DFT results

crystal	space group	system	lab value	functional	remark	cell volume per atom [Å³ per atom]
In$_2$BSbAs$_2$	Imm2, orthorhombic	-	-	GGA-PBEsol	-	24.6
Pb5CdSeTe5	P3m1	-1.6% biaxial strain in the (0001) plane	-	HSE	-	32.0
SnSi$_6$C$_2$Ge$_5$	R3m, rhombohedral	under 3 GPa pressure	-	GGA-PBEsol	-	18.2
Pb$_3$WO$_6$	Fm$\bar{3}$m, cubic	under 3 GPa pressure	-	PET-MAD-S 1.6 (machine-learned potential)	-	15.4
ScGa	Pnma, orthorhombic	-	ScGa (Cmcm): volume 19.98 Å³/atom (diffraction)	r²SCAN	-	19.8
Ce$_2$Ru$_2$Al$_2$C	C2/m, monoclinic	-	-	SevenNet-0 (machine-learned potential)	-	18.9
NaZnF3	R3c	-	NaZnF3 (Pnma): volume 11.72 Å³/atom (293 K, diffraction)	HSE	-	12.3
La$_2$P	I4/mmm, tetragonal	(001) in-plane biaxial strain of -2.25%	-	r²SCAN	-	26.5
La$_2$FeHgO$_6$	R$\bar{3}$, rhombohedral	R$\bar{3}$ site ordering, fraction of unlike pairs = 57%	-	GGA-PBEsol	-	13.1
BaAg2ZnSi	Imm2	-	-	HSE	-	23.1
Mn6SiGeC2	I-42m	-	-	GGA-PBEsol	doubtful	10.4
1T-vanadium(IV) telluride	-	(0001) in-plane biaxial strain of +1.5%	unstrained VTe2 (C2/m): volume 24.47 Å³/atom (diffraction)	DFT-LDA	doubtful	23.0